HSE06 gives MgCd4S5 (space group R3m) (-3.6% biaxial strain in the (11-20) plane, other dimensions held) a mean NN distance of 2.457 Å, a shortest Cd–X distance (X in the first shell) of 2.481 Å and a first-shell Cd bond distance (max.) of 2.491 Å.
SOGGA predicts that YRuIrGa2 (space group I-4m2) has a volume of 17 Å³/atom.
rVV10 gives boron iodide (space group P6_3/m) (under an applied pressure of 4 GPa) a volume of 30 Å³/atom. In the lab, BI3 (P63/m) at ambient pressure shows a volume of 38.48 Å³/atom (diffraction).
PET-MAD-S 1.6 (machine-learned potential) predicts that SnPb2ZnSeTe3 (space group Pm) has a bulk elastic modulus of 26 GPa.
PET-OMAD-S (machine-learned potential) predicts that Pb5S2Se3 (space group I4/mmm) has a Hill shear modulus of 22.73 GPa, a Young's modulus E in the Hill approximation of 59.13 GPa, an elastic stiffness constant C11 of 79.91 GPa, an elastic stiffness constant C12 of 58.12 GPa, an elastic stiffness constant C13 of 10.06 GPa and an elastic stiffness constant C33 of 128.1 GPa.
LDA predicts that MgHg2Te3 (space group Cmc2_1) has an E_form of -0.4 eV atom⁻¹.
r²SCAN gives Ge7Sb (space group R3m) an E_form of 0.4 eV atom⁻¹.
GFN1-xTB (tight binding) predicts that SiSn (space group P6_3mc) has a volume of 28 Å³/atom.
LDA predicts that β-Cu2HgI4 (space group I-42m) (+1.5% uniaxial strain along [001]) has a volume of 31 Å³/atom. When unstrained Cu2HgI4 (I-42m) is measured, the volume is 32.45 Å³/atom (diffraction).
HSE06 predicts that Sn5Te (space group C2/m) has a volume of 27 Å³/atom.
SOGGA11 predicts that HfNb3Si2C6 (space group P3m1) has an E_form of -0.2 eV atom⁻¹.
optB86b-vdW gives HfRuCoAl (space group F-43m) an electronic density of states near the Fermi level (within about 0.2 eV) of 0.113 states/eV per atom.
revTPSS predicts that TiW2Sn (space group Ama2) has a theoretical bandgap energy of 0.0 eV.
PBEsol gives MgGaAlSeSTe2 (space group P1) (remark: doubtful: two programs disagree under PBEsol) an electron band mass of 0.22 m_0.
r²SCAN gives In4As3Sb (space group R3m) a minimum optical phonon frequency ω_min at the Γ point (imaginary modes negative) of 31.58 cm-1.
PBEsol+D3 gives boron monoselenide (space group R-3m) a theoretical bandgap energy of 1.5 eV.
PBEsol gives Ba2H3Br (space group P-3m1) (remark: doubtful: two programs disagree under PBEsol) a ne − no of -0.122.
HSE06 gives PbMg2ZnSe4 (space group Pm) (using the PbCd2ZnSe4 cell parameters) a mean NN distance of 2.594 Å and an avg. NN distance at the Mg site (4 neighbors) of 2.627 Å.
PBEsol gives CaPdCu (space group Imma) a bulk elastic modulus of 94 GPa.
HSE06 predicts that SbGaF6 (space group R-3) has a volume of 16 Å³/atom.
HSE06 predicts that Mg2CuInSe4 (space group I-42m) (on the lattice of Mg2CuGaSe4) has a theoretical minimum direct energy gap of 2.055 eV.
LDA gives Nb2NiAl3 (space group P6_3/mmc) a volume of 14 Å³/atom.
HSE06 predicts that FeRh2In (space group P4/mmm) (at 6 GPa) has a theoretical bandgap energy of 0.0 eV.
MS-PBEl predicts that Sc2C (space group P-3m1) (-1% biaxial strain in the (0001) plane) has a theoretical bandgap energy of 0.0 eV.
HSE06 gives Ga3N2As (space group P3m1) a minimum optical phonon frequency ω_min at the Γ point (imaginary modes negative) of 69.46 cm-1.
r²SCAN gives WMoTiC3 (space group P-6) a density of 9.606 g cm⁻³, a mean NN distance of 2.189 Å, an a-axis lattice constant of 5.095 Å, a cell parameter along the c axis of 2.797 Å and an avg. NN distance at the Ti site (6 neighbors) of 2.233 Å.
LDA gives SnSi4GeC4 (space group Cm) (remark: doubtful: it includes the strain energy of another functional's geometry) an E_form of 0.2 eV atom⁻¹.
PBEsol predicts that AgTl3As2Se2 (space group P-4m2) has an elastic stiffness constant C44 of 20.97 GPa, a Poisson's ratio νH in the Hill approximation of 0.356, a longitudinal sound velocity vl (polycrystalline) of 3.047 km s⁻¹, a polycrystalline transverse sound velocity of 1.440 km s⁻¹ and a ΘD (elastic) of 156.4 K.
BEEF-vdW predicts that Ir4S3OCl4 (space group P3m1) (remark: doubtful: it relaxed to a cell whose proportions differ from the given one's by over 8%) has a volume of 20 Å³/atom.
LDA predicts that MgZr3Pt2AgAl2 (space group Amm2) has an electronic density of states near the Fermi level (within about 0.2 eV) of 0.419 states/eV per atom.
MEAM (force field) gives B19 MoPt ((010) biaxial strain, ε = -0.8%) (remark: without LO-TO splitting) a highest-frequency Γ mode without LO–TO splitting of 356 cm-1.
PET-OMAD-S (machine-learned potential) gives CuHgInTe3 (space group Cm) a minimum optical phonon frequency ω_min at the Γ point (imaginary modes negative) of 25.01 cm-1, a κl,avg (300 K) of 1.621 W m-1 K-1 and a mean phonon thermal conductivity κph at room temperature, excluding phonon-isotope scattering of 1.626 W m-1 K-1.